DFT results

PBE+U run on tetragonal Mn2Na4O5Rb2 (P42/mnm, #136) finished: volume = 18 Å³ per atom
DFT (PBEsol) run on rhombohedral CoCuIn2Li4 (R3m, #160), +1.5% biaxial strain in the (11-20) plane finished: volume = 15 Å³ per atom
SevenNet-l3i5 (machine-learned potential) run on calcite-type CMnO3 finished: volume = 11 Å³ per atom; vs expt.: volume = 10.29 Å³/atom (295 K, diffraction)
DFT (PBE) run on Ti6BSi2 (P-62m), +0.8% biaxial strain in the (0001) plane finished: volume = 15 Å³ per atom; vs expt.: unstrained Ti6BSi2 (P-62m): volume = 14.86 Å³/atom (diffraction)
DFT (r2SCAN) run on monoclinic BInN2 (Cm, #8), +2% uniaxial strain along [010] finished: volume = 11 Å³ per atom
rVV10 run on SbNiS3 (C2/m) finished: volume = 20 Å³ per atom
DFT (PBEsol) run on rhombohedral C (R-3, #148) finished: volume = 6 Å³ per atom; vs expt.: C (Fd-3m): volume = 5.67 Å³/atom (293 K, diffraction)
DFT (PBEsol) run on Cu2ZnSnS4 (I-4), +1.6% biaxial strain in the (001) plane finished: volume = 20 Å³ per atom; vs expt.: unstrained Cu2ZnSnS4 (I-4): volume = 20.02 Å³/atom (293 K, diffraction)
MACE-MPA-0 (machine-learned potential) run on hexagonal MoN2V (P-6m2, #187) finished: volume = 9 Å³ per atom
SevenNet-l3i5 (machine-learned potential) run on Pb3ZrTi2O9 (P4mm), +3% uniaxial strain along [110] finished: volume = 14 Å³ per atom
SevenNet-l3i5 (machine-learned potential) run on rhombohedral CNbSiTa (R3m, #160) finished: volume = 14 Å³ per atom
PET-OMAD-S (machine-learned potential) run on GaAlNP (R3m) finished: volume = 15 Å³ per atom
vdW-DF-cx run on MgGeP2 (Pna21) finished: volume = 23 Å³ per atom
PET-MAD-S 1.6 (machine-learned potential) run on SbTiNbO6 (P-1), -0.5% biaxial strain in the (001) plane finished: volume = 12 Å³ per atom
DFT-LDA run on rhombohedral Cl6K3MnNa (R-3c, #167), spins ferromagnetic finished: volume = 24 Å³ per atom; vs expt.: Cl6K3MnNa (R-3c): volume = 26.80 Å³/atom (diffraction)
PET-OMat-S (machine-learned potential) run on ZnTiSn (P63/mmc) finished: volume = 18 Å³ per atom
MACE-MPA-0 (machine-learned potential) run on Ta3NbTi2C6 (C2) finished: volume = 11 Å³ per atom
DFT (PBEsol) run on zincblende CSn (F-43m, #216) finished: volume = 16 Å³ per atom
revTPSS run on cubic PbZrO3 (Pm-3m) finished: volume = 14 Å³ per atom; vs expt.: PbZrO3 (Pbam): volume = 14.25 Å³/atom (300 K, diffraction)
DFT-LDA run on cubic Te (Pm-3m, #221) finished: volume = 30 Å³ per atom; vs expt.: Te (P3121): volume = 34.00 Å³/atom (diffraction)
DFT-LDA run on YSc2InN4 (P4/mmm) finished: volume = 12 Å³ per atom
RPBE run on TaP (P-6m2) finished: volume = 16 Å³ per atom
DFT-LDA run on trigonal As2Ga2InP (P3m1, #156), +3% uniaxial strain along [11-20] finished: volume = 24 Å³ per atom
DFT (PBEsol) run on orthorhombic HfN2Zr (Fdd2, #43) finished: volume = 12 Å³ per atom
rev-vdW-DF2 run on hexagonal MoSe4Sn (P-6m2, #187), +2.25% biaxial strain in the (0001) plane finished: volume = 23 Å³ per atom
DFT (r2SCAN) run on tetragonal GeSi11 (P-4m2, #115) finished: volume = 20 Å³ per atom
DFT (PBE) run on monoclinic AlO3Sc (C2/m, #12), -1.6% biaxial strain in the (001) plane finished: volume = 11 Å³ per atom; vs expt.: unstrained AlO3Sc (Pnma): volume = 9.30 Å³/atom (293 K, diffraction)
DFT (PBE) run on BaZrTe3 (P63/mmc) finished: volume = 35 Å³ per atom
DFT (PBEsol) run on rhombohedral Cu3SSe3Ta (R3m, #160), +0.5% biaxial strain in the (11-20) plane finished: volume = 22 Å³ per atom
PET-MAD-S 1.6 (machine-learned potential) run on orthorhombic AsGa3Sb2 (Imm2, #44) finished: volume = 27 Å³ per atom
PET-MAD-S 1.6 (machine-learned potential) run on CInTi2 MAX phase finished: volume = 15 Å³ per atom
PBE+D3 run on tetragonal CsF4LiZn (P4/mmm, #123), at 4 GPa finished: volume = 15 Å³ per atom